chalcopyrite ZnGeAs2, -2% uniaxial strain along [100] by PBEsol -> frequency of the lowest Γ-point optical mode (negative values denote imaginary frequencies) 65.44 cm^-1
ZrNiP (space group P63/mmc) by LDA -> heat of formation -1.29 eV atom⁻¹
tetragonal Ba2CuAgC (barium copper silver carbide) (space group P4/mmm, no. 123) by rSCAN -> electronic DOS in a window of about ±0.2 eV centered on the Fermi energy 0.434 states/eV per atom
tetragonal intermetallic LaAuAl6 (space group P4/mmm, no. 123) by LDA -> average volume per atom 19.4 Å³/atom
In2Ga3AsSb4 (space group Imm2) by PBEsol (remark: without LO-TO splitting) -> highest optical phonon frequency at Γ 223 cm^-1
orthorhombic Ga2SeTe2 (space group Imm2, no. 44), +3% biaxial strain in the (001) plane, other dimensions held by PBEsol -> energy difference ΔE with respect to the unstrained lattice 11.77 meV atom⁻¹, avg. in-plane stress (+ = tension) 1.995 GPa
rhombohedral ordered Mg0.5Cd0.5O (space group R-3m, no. 166), +2% biaxial strain in the (0001) plane by MS2 -> energy difference ΔE with respect to the unstrained lattice 7.095 meV atom⁻¹, avg. in-plane stress (+ = tension) 5.132 GPa
trigonal ScGaAlN3 (scandium gallium aluminum nitride) (space group P3m1, no. 156), +0.5% uniaxial strain along [1-100] by HSE06 -> calculated band gap 2.52 eV
trigonal Ca3Se2Te (space group P-3m1, no. 164) by SOGGA -> incompressibility 48 GPa
YLuH4 (space group P4/mmm), 1 + 1 superlattice by HSE06 -> average volume per atom 11.1 Å³/atom
rhombohedral ordered Si0.4Ge0.6 (space group R3m, no. 160) by LDA -> calculated minimum vertical band gap 0.664 eV
rhombohedral Mg2CdZn2S5 (magnesium cadmium zinc sulfide) (space group R3m, no. 160) by vdW-DF-cx (remark: doubtful: it includes the strain energy of another functional's geometry) -> heat of formation -1.08 eV atom⁻¹
cubic Cs2RbPF6 (space group Fm-3m, no. 225), on the lattice of Cs2RbAsF6 by LDA -> mean high-frequency relative permittivity 2.527, isotropically averaged refractive index n(λ → ∞) 1.590, ne − no 0.000, frequency of the lowest Γ-point optical mode (negative values denote imaginary frequencies) -97.83 cm^-1
tetragonal intermetallic BaIn2AgZn (space group I4mm, no. 107) by SevenNet-l3i5 (machine-learned potential) -> elastic stiffness coefficient c44 13.25 GPa, Poisson's ratio from the Hill-averaged bulk and shear moduli 0.361, longitudinal wave velocity of the polycrystalline aggregate 2.852 km/s, transverse acoustic velocity vT in polycrystalline form 1.329 km/s, elastic Debye temperature θD 148.7 K
TiMoS4 (space group R3m), on the lattice of ZrMoS4 by rVV10 -> frequency of the lowest Γ-point optical mode (negative values denote imaginary frequencies) 25.99 cm^-1
trigonal ordered Sn0.5Ge1.5C (space group P3m1, no. 156) by OFR2 -> average volume per atom 16.9 Å³/atom
orthorhombic intermetallic Li2Mg (space group Cmcm, no. 63) by HSE06 -> electronic DOS in a window of about ±0.2 eV centered on the Fermi energy 0.428 states/eV per atom
tetragonal intermetallic Bi2Pd (space group I4/mmm, no. 139) by r2SCAN-L -> heat of formation -0.15 eV atom⁻¹
rhombohedral ErAlO3 (erbium aluminum oxide) (space group R-3c, no. 167) by HSE06 -> magnetic moment 0.60 μB/atom
NbTaV (space group Imma) by r2SCAN -> average volume per atom 17.0 Å³/atom
orthorhombic As2S3 (space group Pnma, no. 62) by rev-vdW-DF2 -> calculated band gap 1.10 eV [measured: As2S3 (amorphous): optical gap 2.32 eV (Tauc plot)]
orthorhombic MgCuTe2 (magnesium copper telluride) (space group Amm2, no. 38) by PBEsol -> average volume per atom 23.6 Å³/atom
GeSnSSe (space group Cm) by LDA -> frequency of the lowest Γ-point optical mode (negative values denote imaginary frequencies) 53.77 cm^-1
NiAs-type BaO (space group P63/mmc, no. 194) by r2SCAN -> average volume per atom 20.5 Å³/atom
tetragonal ordered Si0.875Ge0.125 (space group I-42m, no. 121) by r2SCAN0 -> calculated minimum vertical band gap 1.954 eV
orthorhombic Y2MnRu3Si4 (yttrium manganese ruthenium silicide) (space group C222, no. 21) by HISS (remark: doubtful) -> average volume per atom 16.5 Å³/atom
orthorhombic ordered Cd0.5Mg0.5S (space group Pmn21, no. 31), +1.2% uniaxial strain along [001] by r2SCAN-L -> average volume per atom 23.9 Å³/atom
tetragonal Pt2CuSi (platinum copper silicide) (space group P4/mmm, no. 123) by PBEsol -> average volume per atom 13.5 Å³/atom
CuAgCdSiS2Te2 (space group C2) by GW (G0W0 from HSE06) -> calculated band gap 1.24 eV
orthorhombic ordered ZrTe0.5S0.5 (space group Pmc21, no. 26) by LDA -> heat of formation -1.28 eV atom⁻¹
hexagonal intermetallic BaAgBi (space group P63/mmc, no. 194) by HISS -> calculated band gap 0.17 eV
cubic intermetallic AuCu (space group Pm-3m, no. 221) by SCAN+rVV10 -> average volume per atom 14.1 Å³/atom [measured: AuCu (P4/mmm): volume 14.39 Å³/atom (diffraction)]